DFT results

NbN in Fm-3m was studied in WC, where its average DOS within approximately ±0.2 eV of the Fermi level equals 0.479 states/eV per atom and its ⟨vF⟩ equals 8.431 10⁵ m/s.
fct FePt ((001)-plane biaxial strain: +1.6%) was studied in GGA-PBE, where its average DOS within approximately ±0.2 eV of the Fermi level equals 0.714 states/eV per atom, its ⟨vF⟩ equals 4.561 10⁵ m/s, its spin polarization around the Fermi energy equals -47.63 %, its maximum atom-resolved spin moment equals 2.989 Bohr magnetons and its mean in-plane normal stress in the tension-positive convention equals 4.085 GPa. As measured, FePt (P4/mmm) has an ordered moment of 2.8 μB (for Fe, by neutron diffraction, on a bulk sample).
In2GaSeS3 in P3m1 (uniaxial strain ε = +4.5% along [11-20]) was studied in rev-vdW-DF2, where its average DOS within approximately ±0.2 eV of the Fermi level equals 0.424 states/eV per atom, its E_strain equals 3.768 meV atom⁻¹ and its uniaxial stress (+ tensile, − compressive) equals 1.178 GPa.
Within r²SCAN, Mo3Ag in P2/m is found to have an average DOS within approximately ±0.2 eV of the Fermi level of 0.666 states/eV per atom.
Within GGA-PBE, CrCoAs in P4/nmm is found to have an average DOS within approximately ±0.2 eV of the Fermi level of 0.923 states/eV per atom, a spin polarization around the Fermi energy of 65.58 % and a maximum atom-resolved spin moment of 2.493 Bohr magnetons.
Within GGA-PBE, TiMoGeSi3 in C2 ((001)-plane biaxial strain: -2.25%) is found to have an average DOS within approximately ±0.2 eV of the Fermi level of 0.397 states/eV per atom.
A15 Nb3Ge was studied in GGA-PBEsol, where its average DOS within approximately ±0.2 eV of the Fermi level equals 1.363 states/eV per atom.
Within DFT-LDA, InBPSb in Pmm2 is found to have an average DOS within approximately ±0.2 eV of the Fermi level of 0.425 states/eV per atom and a ⟨vF⟩ of 7.040 10⁵ m/s.
Within GGA-PBE, CdIBr in P4/nmm is found to have an average DOS within approximately ±0.2 eV of the Fermi level of 0.134 states/eV per atom.
Within WC, Pb2NbSnO6 in P4/mmm is found to have an average DOS within approximately ±0.2 eV of the Fermi level of 0.296 states/eV per atom.
Within TPSS, Na2PbClF6 in Fm-3m is found to have an average DOS within approximately ±0.2 eV of the Fermi level of 0.824 states/eV per atom.
Within LAK, SrInBi in P6_3/mmc is found to have an average DOS within approximately ±0.2 eV of the Fermi level of 0.354 states/eV per atom.